compound & space group & case & experiment & method & remark & result \\
\hline
O$_2$Zr & P4$_2$/nmc, No. 137 & -1.5% axial strain in the [001] direction & - & PBEsol & - & wavenumber of the lowest-lying optical phonon at the Brillouin zone centre (negative if imaginary) 132.6 cm⁻¹ \\
OSn & - & two-dimensional crystal, biaxially strained in plane by +2% & - & PBEsol & - & electron affinity 2.6 eV \\
Cl$_6$Cs$_2$Re & Fm-3m, No. 225 & - & volume = 29.96 Å³/atom (diffraction) & PBEsol & - & volume 30 Å³ per atom \\
Bi$_2$Co$_2$TiZr & P-4m2, No. 115 & - & - & PBEsol & doubtful & static k value 33 \\
NbO$_4$Ti & Cmmm, No. 65 & +2.25% [010]/[001] shear strain & - & PBE & - & mean nearest-neighbour (NN) spacing 2.005 Å; distance from oxygen to the closest atom in its first coordination shell 1.990 Å; maximum first-shell O–neighbour separation r$_{max}$ 2.049 Å \\
LiInO2 & P41212 & - & - & SevenNet-0+D3(BJ) (machine-learned potential) & without LO-TO splitting & highest phonon wavenumber at q = 0 (without LO–TO splitting) 602 cm⁻¹ \\
CuRh2Se4 & Fd-3m & +1% biaxial strain in the (110) plane & - & PBEsol & - & density ρ 7.225 g/cm³; mean nearest-neighbour (NN) spacing 2.409 Å; distance from rhodium to the closest atom in its first coordination shell 2.468 Å; maximum first-shell Rh–neighbour separation r$_{max}$ 2.474 Å; ε$_{zz}$ (z normal to the (110) plane) -1.366 % \\
NbO$_6$Sr$_2$Ti & P4/mmm, No. 123 & - & - & PBE & - & volume 13 Å³ per atom \\
Hf$_2$KS$_6$Y & Amm2, No. 38 & - & - & PBEsol & - & theoretical E$_{gap}$ 0.6 eV \\
CoMnNi$_2$ & Pmmm, No. 47 & +0.5% (010) biaxial strain & - & PBEsol & - & maximum first-shell Ni–neighbour separation r$_{max}$ 2.538 Å; ε$_{zz}$ (z normal to the (010) plane) -0.525 % \\
Co$_3$Cu$_3$Sb$_2$ & P4mm, No. 99 & - & - & PBEsol & doubtful & density of states within about 0.2 eV of the Fermi energy 0.816 states/eV per atom; DOS spin polarization near E$_F$ -22.95 % \\
CdZnAl4O8 & F-43m & at 20 GPa & - & WC & - & theoretical E$_{gap}$ 3.7 eV \\
AgCu3O2 & R-3m & at 4 GPa & - & MACE-MPA-0+D3(BJ) (machine-learned potential) & - & volume 13 Å³ per atom \\
CdCu$_4$MnSe$_8$Si$_2$ & Pm, No. 6 & - & - & PBEsol & - & hole effective mass m$_h$* harmonically averaged over directions 0.243 m0; largest local spin magnetic moment μ$_{spin}$ 4.141 μB \\
BaBiNaNbO$_6$ & F-43m, No. 216 & at 4 gigapascals & - & PBEsol & - & volume 14 Å³ per atom \\
BInN$_4$Y$_2$ & Cm, No. 8 & - & - & MACE-MPA-0 (machine-learned potential) & - & wavenumber of the lowest-lying optical phonon at the Brillouin zone centre (negative if imaginary) -122.2 cm⁻¹ \\